DFT results

Task: estimate the DFT-PBE result for Mg3(BO3)2 (space group Pnnm).
Answer: calculated minimum direct band gap 5.46 eV

Task: estimate the DFT-HSE06 result for perovskite LaRhO3.
Answer: calculated minimum direct band gap 2.15 eV
Experiment gives it a band gap of 1.6 eV (perovskite, approximate value).

Task: estimate the HSE06+D3 result for Tl6SeI4 (space group P4/mnc).
Answer: calculated minimum direct band gap 1.78 eV
Measurements on it find a band gap of 1.86 eV (tetragonal, direct).

Task: estimate the optB86b-vdW result for Ag5SbS4 (space group Cmc21).
Answer: calculated minimum direct band gap 0.70 eV
When it is measured, the band gap is 1.6 eV (stephanite).

Q: What does DFT-HSE06 give for cattierite (CoS2)?
A: The calculated minimum direct band gap is 0.78 eV.

Q: What does r2SCAN0 give for Pd(IO3)2 (space group Pbca)?
A: The calculated minimum direct band gap is 4.21 eV.

Q: What does G0W0@HSE06 give for Bi2ZnB2O7 (space group Pba2) (geometry optimized with r2SCAN)?
A: The calculated minimum direct band gap is 4.91 eV.

Task: estimate the r2SCAN+rVV10, corrected for spin-orbit coupling result for ZrTe3O8 (space group Ia-3).
Answer: calculated minimum direct band gap 4.07 eV

Task: estimate the DFT-HSE06 result for chalcopyrite AgAlS2.
Answer: calculated minimum direct band gap 3.15 eV
When AgAlS2 (I-42d) is measured, the band gap is 3.19 eV (single crystal, 300 K, thermoreflectance).

Q: What does PBE+D3 give for B1 CsF?
A: The calculated minimum direct band gap is 5.73 eV.

Q: What does r2SCAN0 give for spinel ZnGa2O4 (space group Fd-3m) (on the r2SCAN structure)?
A: The calculated minimum direct band gap is 5.74 eV.

Task: estimate the r2SCAN+D4 result for Ba2InSbSe5 (space group Cmc2_1).
Answer: calculated minimum direct band gap 1.64 eV

Q: What does rVV10 give for Bi7O5F11 (space group C2)?
A: The calculated minimum direct band gap is 3.74 eV.
Experiment gives it a band gap of 4.05 eV (UV-vis diffuse reflectance).

Task: estimate the r2SCAN+rVV10 result for Ba4Ru3O10 (space group Cmce).
Answer: calculated minimum direct band gap 0.46 eV

Q: What does DFT-HSE06 give for defect chalcopyrite ZnGa2Se4 (space group I-4)?
A: The calculated minimum direct band gap is 2.49 eV.
Experimentally, it has a band gap of 2.2 eV (defect chalcopyrite, 298 K, approximate).

Task: estimate the CAM-B3LYP result for CsYCdSe3 (space group Cmcm) (r2SCAN+rVV10 optimized structure).
Answer: calculated minimum direct band gap 5.73 eV
In the lab, CsYCdSe3 (Cmcm) shows an optical gap of 2.54 eV (for light along the 11.1 Å axis, at an unstated temperature, by optical absorption, on a single crystal).

Task: estimate the CAM-B3LYP result for CsSc(SeO3)2 (space group Pnma) (geometry optimized with r2SCAN).
Answer: calculated minimum direct band gap 9.09 eV
Experimentally, it has an optical gap of 5.2 eV (298 K, UV-vis diffuse reflectance).

Task: estimate the r2SCANh result for wolframite-type MgMoO4.
Answer: calculated minimum direct band gap 3.82 eV
Experiment gives MgMoO4 (C2/m) an optical gap of 4.97 eV (the energy at which the edge's Urbach tails converge, from 100 to 500 K, by optical absorption, on a single crystal).

Task: estimate the PBE0 result for hexagonal La2O2S.
Answer: calculated minimum direct band gap 5.12 eV

Task: estimate the r2SCAN0 result for Na3VB6O13 (space group P2_12_12_1).
Answer: calculated minimum direct band gap 6.44 eV

Task: estimate the PBE+D3 result for SrO2 (space group I4/mmm).
Answer: calculated minimum direct band gap 3.03 eV

Q: What does DFT (LDA) give for SrIn2O4 (space group Pnma)?
A: The calculated minimum direct band gap is 2.16 eV.
Measurements on it find a band gap of 3.6 eV (tunnel structure).

Task: estimate the LC-ωPBE result for Cs2AgInCl6 double perovskite (r2SCAN+rVV10 optimized structure).
Answer: calculated minimum direct band gap 7.46 eV

Task: estimate the DFT-r2SCAN result for Bi2CdS4 (space group C2/m).
Answer: calculated minimum direct band gap 1.88 eV